Computed values

crystal & space group & system & functional & remark & atomic volume [Å^3/atom] & expt. \\
\hline
W4CoAl3 & Cm & - & DFT-PBEsol & - & 15 & - \\
ReRuFeAl & No. 216 & - & DFT (LDA) & - & 13 & - \\
In$_6$O$_3$N$_2$ & No. 12 & - & vdW-DF3-opt2 & - & 15 & - \\
Pd$_5$Cu$_3$ & No. 123 & - & MACE-MPA-0 (machine-learned potential) & - & 14 & - \\
SnO (tin monoxide) & No. 29 & uniaxially strained by +1.5% along [100] & rev-vdW-DF2 & - & 20 & unstrained SnO (P4/nmm): volume = 17.46 Å³/atom (diffraction) \\
SrPbCu$_4$O$_6$ & No. 12 & - & DFT-r2SCAN & - & 13 & - \\
Ga$_6$AlP$_6$As & No. 160 & at a pressure of 4 GPa & DFT-r2SCAN & - & 20 & - \\
BaSr3O3 & Ima2 & - & DFT-PBEsol & - & 27 & - \\
Ag$_2$AlGaSTe$_3$ & No. 1 & - & DFT-PBEsol & - & 27 & - \\
MgGeP2 & I-42d & at 6 GPa & MS2 & - & 21 & - \\
Ta$_2$SiSeTe & No. 156 & uniaxially strained by +1% along [1$\bar{1}$00] & rev-vdW-DF2 & - & 22 & - \\
Au$_3$AlSbBi & No. 11 & - & DFT-PBEsol & - & 21 & - \\
β-CuCNS & No. 160 & -2% isotropic strain within the (10$\bar{1}$0) plane & WC & - & 17 & unstrained CuCNS (Pbca): volume = 16.53 Å³/atom (diffraction) \\
InAlTe$_2$ & No. 166 & - & PET-OMAD-S (machine-learned potential) & - & 27 & - \\
ZnWSe$_4$ & No. 15 & - & rev-vdW-DF2 & - & 25 & - \\
Mg$_4$HgTe$_5$ & No. 166 & - & DFT-PBEsol & - & 26 & - \\
Ti3MoPd2 & P-3m1 & at 16 GPa & DFT-PBEsol & - & 14 & - \\
RaIrNiSe$_6$ & No. 187 & - & rMS-RPBEl & doubtful: the cell's symmetry or starting geometry may have kept it from a lower structure & 27 & - \\
C6H12O6Re2S2 & P-1 & at 2 GPa & vdW-DF-cx & - & 10 & C6H12O6Re2S2 (P-1) at ambient pressure: volume = 11.32 Å³/atom (173 K, diffraction) \\
Ru$_2$RhNi$_2$Al$_5$ & No. 166 & - & DFT-r2SCAN & - & 13 & - \\
Zn$_3$Hg$_4$STe$_6$ & No. 160 & - & PET-OMAD-S (machine-learned potential) & - & 30 & - \\
LaTeSe2O & P4/nmm & +2.25% biaxial strain in the (001) plane & DFT-r2SCAN & - & 25 & - \\
ZrTi$_2$N$_3$ & No. 139 & - & DFT-r2SCAN & - & 11 & - \\
Fe$_5$Zn & No. 65 & - & MACE-MPA-0 (machine-learned potential) & - & 12 & - \\